First-principles data

compound, space group, case, method, result, measured
GaAl2P3, C222, "point defect Vac_Ga^0, cell size N_atoms = 24", GGA-PBEsol, average outward displacement of the defect's nearest neighbors -0.001 Å; largest atomic shift in the host crystal 0.101 Å, -
ZnCdGeSiO6, R3, -, HSE, calculated bandgap 3.93 eV, -
NiAgAl2, R3m, -, MACE-MPA-0 (machine-learned potential), GH 34.30 GPa; modulus of elasticity (Hill average) 92.63 GPa; elastic constant C11 137.9 GPa; elastic constant C12 84.40 GPa; elastic constant C13 72.62 GPa; elastic constant C33 201.3 GPa, -
HfTaZr6Si8, Pm, -, DFT-LDA, enthalpy of formation -0.94 eV/atom, -
Bi2Te3, R-3m, "sheet, 3 layers", PBE+D3(BJ), cleaving energy 0.45 J m-2, -
CdO, Fm-3m, -, SevenNet-l3i5 (machine-learned potential), atomic volume 13.7 Å³ per atom, volume 12.94 Å³/atom (diffraction)
YTaO4, P21, "(100) surface, 10.2 Å film", GGA-PBEsol, IP 6.82 eV, -
ordered GaSe0.5S0.5, P-6m2, "point defect Ge_Ga (next to 1 Ga and 3 Se), substitution level 1/16", PET-OMat-S+D3(BJ) (machine-learned potential), energy of substitution 1.01 eV, -
Sc2AlN3(10-10), P-3m1, film 5.3 angstroms in thickness, vdW-DF, electron affinity χ 2.96 eV, -
ordered Hf0.5Zr0.25Ti0.25O2, C222, -, PET-OMat-S (machine-learned potential), atomic volume 13.7 Å³ per atom, -
MgTiB4, P6/mmm, -, DFT-LDA, "near-Fermi-level density of states (DOS, window half-width ≈ 0.4 eV) 0.160 states/eV per atom", -
In3Ga5Se8, Cm, "sheet, 1 layer", PBE+D3(BJ), mean NN distance 2.515 Å; vertical distance between the top and bottom atoms 5.343 Å; length of lattice vector a 3.868 Å; cell parameter along the b axis 13.42 Å, -
WC-type NbN, P-6m2, "(11-20) surface, 5.9 Å film", PET-OMAD-S (machine-learned potential), E_surf 2.79 J m-2, -
MoPb2(0001), P6222, film 7.6 angstroms in thickness, GGA-PBEsol, E_surf 0.35 J m-2, -
Ta2W3Mo, Cmm2, "Bi substituting for W (next to 2 Ta and 6 W), 16.7% Bi", GGA-PBEsol, length of lattice vector a 3.238 Å; cell parameter along the b axis 4.537 Å; lattice parameter c 13.75 Å; mean distance between the dopant and its 8 nearest neighbours 2.878 Å; change in cell volume per atom 3.766 %, -
cubic Mg2Sn(111), -, film 3.9 angstroms in thickness, revPBE, electron affinity χ 3.44 eV, -